revPBE0 gives Mg3CdSeTe3 in R3m, No. 160 (external pressure of 2 GPa) an average volume per atom of 31.5 Å^3/atom.

optB88-vdW gives Ir2Ti2Ba in I4/mmm, No. 139 an average volume per atom of 21.6 Å^3/atom.

LDA predicts that CoCN2 in P63/mmc has an average volume per atom of 8.3 Å^3/atom.

r2SCAN gives Na2GeMoN4 in I-4, No. 82 an average volume per atom of 14.1 Å^3/atom.

PBEsol gives TlGa5InSb7 in R3m, No. 160 an average volume per atom of 30.5 Å^3/atom.

Measurements on PdSe2 (Pbca) at ambient pressure find a volume of 21.20 Å³/atom (diffraction). vdW-DF3-opt2 predicts that PdSe2 in P21/c (at 2 GPa) has an average volume per atom of 20.3 Å^3/atom.

Experiment gives unstrained Co3W (P63/mmc) a volume of 11.69 Å³/atom (diffraction). PET-OMat-S (machine-learned potential) gives D019 Co3W (uniaxial strain ε = -2% along [0001]) an average volume per atom of 11.4 Å^3/atom.

r2SCAN-L predicts that In4Ni in Pm-3m, No. 221 has an average volume per atom of 25.0 Å^3/atom.

HSE06 gives WYMgCaO6 in Cm, No. 8 an average volume per atom of 12.4 Å^3/atom.

r2SCAN gives La5TiIn2N2 in I4/mmm an average volume per atom of 24.9 Å^3/atom.

Measurements on unstrained YSi2 (P6/mmm) find a volume of 17.71 Å³/atom (diffraction). LDA predicts that yttrium disilicide (YSi2) in P6/mmm, No. 191 (uniaxial strain ε = +2.4% along [1-100]) has an average volume per atom of 18.1 Å^3/atom.

HSE06 predicts that β-niobium subcarbide in P-31m, No. 162 has an average volume per atom of 13.8 Å^3/atom.

PET-MAD-S 1.6+D3(BJ) (machine-learned potential) gives In3Ga2As2Bi3 in R3m, No. 160 an average volume per atom of 31.2 Å^3/atom.

HISS gives Ta2NbPt3Al6 in Cmmm an average volume per atom of 15.4 Å^3/atom.

LDA gives Ba2STe in R-3m an average volume per atom of 35.6 Å^3/atom.

r2SCAN+D3(BJ) predicts that In3Al2As2Sb3 in Imm2 has an average volume per atom of 29.7 Å^3/atom.

r2SCAN+D3(BJ) gives Cd2MgTe3 in Cmc21, No. 36 an average volume per atom of 34.1 Å^3/atom.

Experimentally, IrTi (P4/mmm) has a volume of 15.21 Å³/atom (diffraction). optB88-vdW predicts that IrTi in Pnma, No. 62 has an average volume per atom of 15.4 Å^3/atom.

rVV10 gives TiHfSe2Te2 in P3m1, No. 156 ((0001) biaxial strain, ε = +2%) an average volume per atom of 27.8 Å^3/atom.

r2SCAN predicts that Be2AsN3 in Cmc21, No. 36 (external pressure of 10 GPa) has an average volume per atom of 8.2 Å^3/atom.

LDA gives TaTi4C4 in I4/m, No. 87 an average volume per atom of 11.0 Å^3/atom.

optB88-vdW predicts that HfSSe in P3m1, No. 156 (external pressure of 4 GPa) has an average volume per atom of 21.7 Å^3/atom.

r2SCAN gives Zn6ZrLa in P-6m2, No. 187 an average volume per atom of 18.3 Å^3/atom.

HSE06 predicts that L12 Mn3Ge in Pm-3m, No. 221 ((001) biaxial strain, ε = -1%) (remark: doubtful) has an average volume per atom of 16.6 Å^3/atom.

BEEF-vdW gives In4Sb3Bi in P-43m, No. 215 ((001) biaxial strain, ε = +4.5%) an average volume per atom of 40.0 Å^3/atom.

HSE06 gives BaCaS2 in P63/mmc an average volume per atom of 27.4 Å^3/atom.

PET-OMAD-S+D3(BJ) (machine-learned potential) gives Li2MgZrSe4 in P2/m an average volume per atom of 18.9 Å^3/atom.

When unstrained ZrO2 (Pca21) is measured, the volume is 11.28 Å³/atom (diffraction). rigid-ion Morse (force field) predicts that ferroelectric orthorhombic zirconium oxide ((010) biaxial strain, ε = -0.5%) has an average volume per atom of 11.3 Å^3/atom.

AM05 predicts that In5CoLu in P4/mmm, No. 123 has an average volume per atom of 21.0 Å^3/atom.

PBEsol gives Ga2Ag2TeSe3 in C2, No. 5 an average volume per atom of 25.6 Å^3/atom.

r2SCAN gives LiAs3 in C2/m, No. 12 an average volume per atom of 19.9 Å^3/atom.

In the lab, PbSe (Fm-3m) shows a volume of 28.45 Å³/atom (120 K, diffraction). LDA predicts that lead(II) selenide (PbSe) in P63mc, No. 186 has an average volume per atom of 29.0 Å^3/atom.